[SevenNet-l3i5 (machine-learned potential)] PtCu₂Al₂ in R3m, no. 160: polycrystalline shear modulus in the Voigt-Reuss-Hill approximation = 48.39 GPa, E_VRH = 131.0 GPa, elastic stiffness c11 = 218.3 GPa, elastic stiffness c12 = 129.6 GPa, elastic stiffness c13 = 100.9 GPa, elastic stiffness c33 = 243.9 GPa
[PET-OMat-S (machine-learned potential)] Ga₅NP₃As in Cm, no. 8: polycrystalline shear modulus in the Voigt-Reuss-Hill approximation = 51.14 GPa, E_VRH = 126.2 GPa
[PBE+D3] wurtzite zinc(II) sulfide in P6₃mc, no. 186: polycrystalline shear modulus in the Voigt-Reuss-Hill approximation = 34.07 GPa, E_VRH = 89.35 GPa, elastic stiffness c11 = 127.0 GPa, elastic stiffness c12 = 60.29 GPa, elastic stiffness c13 = 46.31 GPa [experiment: shear modulus = 33.3 GPa (single crystal), Young's modulus = 87.3 GPa (single crystal), C11 = 122 GPa (single crystal, ultrasonic), C12 = 59 GPa (single crystal, ultrasonic), C13 = 45 GPa (wurtzite (2H), single crystal, 298 K)]
[PET-OMAD-S (machine-learned potential)] Ti₂VTa₂C₅ in R3̄m, no. 166: polycrystalline shear modulus in the Voigt-Reuss-Hill approximation = 172.1 GPa, E_VRH = 426.8 GPa, elastic stiffness c11 = 496.4 GPa, elastic stiffness c12 = 149.0 GPa, elastic stiffness c13 = 177.5 GPa, elastic stiffness c33 = 459.1 GPa
[rev-vdW-DF2] 2H-tungsten disulphide: polycrystalline shear modulus in the Voigt-Reuss-Hill approximation = 42.19 GPa, E_VRH = 101.7 GPa, elastic stiffness c11 = 241.2 GPa, elastic stiffness c12 = 53.45 GPa, elastic stiffness c13 = 10.05 GPa [experiment: WS2 (P63/mmc): Young's modulus = 302.4 GPa (monolayer)]
[PET-OMat-S (machine-learned potential)] MnNiC₂O₆ in R3̄, no. 148: polycrystalline shear modulus in the Voigt-Reuss-Hill approximation = 52.97 GPa, E_VRH = 136.8 GPa, elastic stiffness c11 = 226.1 GPa, elastic stiffness c12 = 80.62 GPa, elastic stiffness c13 = 69.53 GPa, elastic stiffness c33 = 131.4 GPa
[vdW-DF-C09] HfSeS in P3̄m1, no. 164: polycrystalline shear modulus in the Voigt-Reuss-Hill approximation = 29.93 GPa, E_VRH = 72.43 GPa, elastic stiffness c11 = 134.0 GPa, elastic stiffness c12 = 25.51 GPa, elastic stiffness c13 = 12.31 GPa
[MACE-MPA-0+D3(BJ) (machine-learned potential)] SrTi2B2O7 in R32: polycrystalline shear modulus in the Voigt-Reuss-Hill approximation = 13.06 GPa, E_VRH = 37.04 GPa, elastic stiffness c11 = 92.80 GPa, elastic stiffness c12 = 63.95 GPa, elastic stiffness c13 = 60.20 GPa, elastic stiffness c33 = 126.2 GPa
[PET-OMat-S (machine-learned potential)] CoNi2Cu in P-6m2: polycrystalline shear modulus in the Voigt-Reuss-Hill approximation = 76.85 GPa, E_VRH = 202.0 GPa, elastic stiffness c11 = 301.9 GPa, elastic stiffness c12 = 141.0 GPa, elastic stiffness c13 = 103.7 GPa, elastic stiffness c33 = 330.9 GPa
[MEAM (force field)] Mn₂CrCo in Pmm2, no. 25: polycrystalline shear modulus in the Voigt-Reuss-Hill approximation = 34.81 GPa, E_VRH = 97.52 GPa, Voigt-Reuss-Hill Poisson ratio ν_VRH = 0.401, longitudinal acoustic velocity (polycrystalline average) = 5.210 km/s, v_t (polycrystal) = 2.119 km/s, Debye temperature Θ_D from the average sound velocity = 313.5 K
[MACE-MPA-0+D3(BJ) (machine-learned potential)] InS in P63/mmc: polycrystalline shear modulus in the Voigt-Reuss-Hill approximation = 23.72 GPa, E_VRH = 58.98 GPa, elastic stiffness c11 = 84.44 GPa, elastic stiffness c12 = 30.26 GPa, elastic stiffness c13 = 10.69 GPa, elastic stiffness c33 = 75.71 GPa
[PET-OMat-S (machine-learned potential)] ZrTi₂VSi₄ in Pmmm, no. 47: polycrystalline shear modulus in the Voigt-Reuss-Hill approximation = 47.56 GPa, E_VRH = 127.1 GPa